First-principles data

Task: estimate the DFT (r2SCAN) result for Ir2Rh (P-3m1, no. 164).
Answer: average volume per atom 14.0 Å³/atom

Q: What does DFT (r2SCAN) give for AuAgSr4N2 (Amm2, no. 38)?
A: The average volume per atom is 23.8 Å³/atom.

Measurements on InAg3 (Pm-3m) find a volume of 17.79 Å³/atom (diffraction).
Q: What does DFT (r2SCAN) give for InAg3 (Pmmn, no. 59)?
A: The average volume per atom is 18.3 Å³/atom.

Q: What does DFT (r2SCAN) give for Hg3GeS2F6 (C2/m, no. 12)?
A: The average volume per atom is 17.3 Å³/atom.

Task: estimate the r²SCAN+rVV10 result for Tl5CsBr6 (C2/m, no. 12).
Answer: average volume per atom 37.5 Å³/atom

Task: estimate the DFT (r2SCAN) result for Ag3Rh2Mg3 (P-62m, no. 189).
Answer: average volume per atom 16.9 Å³/atom

Task: estimate the DFT (r2SCAN) result for PdCdNa2F6 (P21/c, no. 14).
Answer: average volume per atom 14.3 Å³/atom

Q: What does r²SCAN+rVV10 give for ScNa2RbBr6 (R3, no. 146)?
A: The average volume per atom is 31.5 Å³/atom.

Q: What does r²SCAN+rVV10 give for K3Ce2VS6 (C2/m)?
A: The average volume per atom is 25.1 Å³/atom.

Task: estimate the DFT (r2SCAN) result for Cu2ScGe2 (P4/nmm, no. 129).
Answer: average volume per atom 15.8 Å³/atom

Q: What does r²SCAN+U give for Ti2VO7P (P1, no. 1)?
A: The average volume per atom is 11.9 Å³/atom.

Q: What does DFT (r2SCAN) give for Ir3Co3Mo2 (Amm2, no. 38)?
A: The average volume per atom is 13.2 Å³/atom.

When PtCo (P4/mmm) is measured, the volume is 13.34 Å³/atom (diffraction).
Q: What does DFT (r2SCAN) give for PtCo (R-3m, no. 166)?
A: The average volume per atom is 13.4 Å³/atom.

Task: estimate the DFT (r2SCAN) result for Ta3Nb4 (I4/mmm).
Answer: average volume per atom 18.0 Å³/atom

Task: estimate the DFT (r2SCAN) result for WTi (Pbcm, no. 57).
Answer: average volume per atom 16.2 Å³/atom

Task: estimate the DFT (r2SCAN) result for GdTcRhSi2 (I-4m2).
Answer: average volume per atom 17.0 Å³/atom

As measured, HgC12N6H8Cl2 (P-1) has a volume of 12.29 Å³/atom (298 K, diffraction).
Q: What does r²SCAN+rVV10 give for HgC12N6H8Cl2 (P-1, no. 2)?
A: The average volume per atom is 11.5 Å³/atom.

Task: estimate the DFT (r2SCAN) result for In4Pd6Ba (P-6m2, no. 187).
Answer: average volume per atom 20.1 Å³/atom

Task: estimate the DFT (r2SCAN) result for Ni7Ca2 (R-3m, no. 166).
Answer: average volume per atom 13.9 Å³/atom

Task: estimate the r²SCAN+rVV10 result for DySmBr3 (C2/m, no. 12).
Answer: average volume per atom 30.0 Å³/atom

Task: estimate the DFT (r2SCAN) result for Ni2Eu2Br (P-6m2, no. 187).
Answer: average volume per atom 23.6 Å³/atom

Q: What does r²SCAN+rVV10 give for YLaLi2Te4 (P2/m, no. 10)?
A: The average volume per atom is 29.9 Å³/atom.

Q: What does DFT (r2SCAN) give for Ga6Ni3Y2 (P-62m, no. 189)?
A: The average volume per atom is 17.0 Å³/atom.

Q: What does r²SCAN+rVV10 give for In4S3 (Pnnm, no. 58)?
A: The average volume per atom is 25.3 Å³/atom.